DFT results

I2Br in C2, +2% uniaxial strain along [010] by HSE06+D3 (remark: doubtful: it relaxed to a cell whose proportions differ from the given one's by over 8%) => wavenumber of the lowest-lying optical phonon at the Brillouin zone centre (negative if imaginary) 19.20 cm-1
Mn$_5$Ge in Cmmm, no. 65 by PET-OMat-S (machine-learned potential) (remark: without LO-TO splitting) => highest Γ-point phonon frequency 287 cm-1
Cu$_2$ScLaO$_2$Te$_2$ in P4mm, no. 99, cell parameters taken from YScCu$_2$O$_2$Te$_2$ by MACE-MPA-0 (machine-learned potential) (remark: without LO-TO splitting) => highest Γ-point phonon frequency 461 cm-1
NbZr2CN2 in I4mm by GGA-PBEsol => average volume per atom 11.6 Å³/atom
ScN in R3m, no. 160 by PBE0+SOC => theoretical minimum direct band gap 4.612 eV; vs observed: ScN (rock-salt, Fm-3m): smallest direct gap = 2.1 eV
FePb$_2$O$_2$F$_2$ in I4/mmm, no. 139 by HSE03 => largest atomic spin magnetic moment 3.594 μ_B
CrNb$_5$ in Cmmm, no. 65 by r2SCAN meta-GGA => D$_{calc}$ 8.428 g/cm3, nearest-neighbor distance averaged over all atoms 2.686 Å, a-axis lattice constant 4.709 Å, b 13.34 Å, lattice parameter c 3.239 Å, avg. distance from Nb to its 8 NNs 2.818 Å
SiSn in P6$_3$mc, no. 186, (0001) plane strained biaxially by -0.5% by HSE06 hybrid DFT (remark: without LO-TO splitting) => highest Γ-point phonon frequency 361 cm-1
Al$_5$N$_2$P$_3$ in R3m, no. 160 by r2SCAN meta-GGA => ΔH$_f$ -0.75 eV per atom
BiInCs$_2$Cl$_6$ in Fm$\bar{3}$m, no. 225 by SevenNet-0+D3(BJ) (machine-learned potential) (remark: without LO-TO splitting) => highest Γ-point phonon frequency 252 cm-1
CrW$_2$Se$_4$Te$_2$ in P3m1, no. 156, uniaxial strain ε = -3.6% along [0001] by HSE06 hybrid DFT (remark: not the ground state; doubtful) => theoretical minimum direct band gap 1.174 eV
Al$_5$P$_4$Sb in R3m, no. 160 by GGA-PBEsol (remark: without LO-TO splitting) => highest Γ-point phonon frequency 442 cm-1
MgCd2Zn2S5 in Imm2, +1% biaxial strain in the (001) plane, other dimensions held by DFT-LDA => theoretical minimum direct band gap 1.391 eV
Al5As3Sb2 in Imm2 by TM => m$_e$* 0.33 m_e
CuAu2InSb2 in P-4m2 by r2SCAN meta-GGA => average volume per atom 22.8 Å³/atom
herzenbergite (SnS), -3.6% equibiaxial strain in (010), other strain components zero by r2SCAN meta-GGA => E$_{strained}$ − E$_{unstrained}$ 12.44 meV per atom, ⟨σ$_∥$⟩ (tension positive) -2.450 GPa
SnOsNbLi in F$\bar{4}$3m, no. 216 by N12 => harmonic mean of the directional hole effective masses 0.494 m_e, Voigt–Reuss–Hill shear modulus 91.24 GPa, aggregate Young's modulus Y (VRH) 234.9 GPa, elastic constant C$_{11}$ 269.5 GPa, elastic constant C$_{12}$ 141.3 GPa
Al$_4$InAsSb$_4$ in R3m, no. 160, uniaxial strain ε = +0.75% along [11$\bar{2}$0] by CHGNet 0.3.0 (machine-learned potential) => E$_{strained}$ − E$_{unstrained}$ 0.067 meV per atom, uniaxial stress (+ tensile, − compressive) 0.109 GPa
TaWSi$_2$ in P$\bar{6}$m2, no. 187 by GGA-PBEsol => ΔH$_f$ -0.24 eV per atom
AlGaBAs$_3$ in P3m1, no. 156, under an applied pressure of 5 GPa by r2SCAN meta-GGA => a-axis lattice constant 3.735 Å, lattice parameter c 9.336 Å, D$_{calc}$ 4.893 g/cm3, nearest-neighbor distance averaged over all atoms 2.234 Å, shortest center-to-vertex distance in the Al coordination polyhedron 2.350 Å, maximum first-shell bond length around aluminum 2.392 Å
Pt$_2$Zr$_2$Ca in I4/mmm, no. 139 by PET-OMAD-S (machine-learned potential) => ΔH$_f$ -0.80 eV per atom
L10 FeCo in P4/mmm, no. 123 by PBEsol+DMFT => largest local d moment surviving at long times in the paramagnet 1.691 μ_B, maximum instantaneous local moment of a d shell 2.343 μ_B, quasiparticle mass renormalization 3.264
NiMo$_3$ in Pm$\bar{3}$n, no. 223 by HSE06 hybrid DFT => density of states within about 0.2 eV of the Fermi energy 0.759 states/eV per atom, Voigt–Reuss–Hill shear modulus 114.3 GPa, aggregate Young's modulus Y (VRH) 301.4 GPa, elastic constant C$_{11}$ 524.4 GPa, elastic constant C$_{12}$ 151.6 GPa, elastic constant C$_{44}$ 81.54 GPa
ZnAlSbTe in R3m, +2% uniaxial strain along [1-100] by r2SCAN meta-GGA => E$_{strained}$ − E$_{unstrained}$ 2.719 meV per atom, uniaxial stress (+ tensile, − compressive) 1.504 GPa
PtPdNi2Si2 in P4mm, -0.8% uniaxial strain along [001] by MACE-MPA-0 (machine-learned potential) => average volume per atom 12.8 Å³/atom
Pt$_2$TaSSe$_5$ in P3m1, no. 156, under an applied pressure of 3 GPa by HSE06+D3(BJ) => density of states within about 0.2 eV of the Fermi energy 0.238 states/eV per atom
emplectite BiCuS$_2$, uniaxial strain ε = -0.8% along [001] by PET-OMat-S+D3(BJ) (machine-learned potential) => κ$_l$,avg (300 K) 2.810 W/m·K, mean phonon thermal conductivity κ$_{ph}$ at 300 K, excluding phonon-isotope scattering 2.817 W/m·K; vs observed: unstrained BiCuS2 (Pnma): thermal conductivity = 0.5 W/(m K) (300 K)
NiRhHg$_3$Mg in C2/m, no. 12 by PET-OMat-S (machine-learned potential) => bulk modulus B$_0$ 80 GPa
BiBa in P$\bar{6}$m2, no. 187 by DFT-LDA => Voigt–Reuss–Hill shear modulus 14.38 GPa, aggregate Young's modulus Y (VRH) 37.38 GPa, elastic constant C$_{11}$ 48.49 GPa, elastic constant C$_{12}$ 30.66 GPa, elastic constant C$_{13}$ 15.90 GPa, elastic constant C$_{33}$ 58.28 GPa
CdZnSrF$_6$ in P312, no. 149 by GGA-PBEsol => ε$_s$ 8.1
TaNO in I4$_1$md, no. 109 by BEEF-vdW => average volume per atom 13.4 Å³/atom; vs observed: TaNO (P21/c): volume = 10.76 Å³/atom (diffraction)
AlCuFe in P4/nmm, no. 129 by SevenNet-0 (machine-learned potential) => average volume per atom 12.1 Å³/atom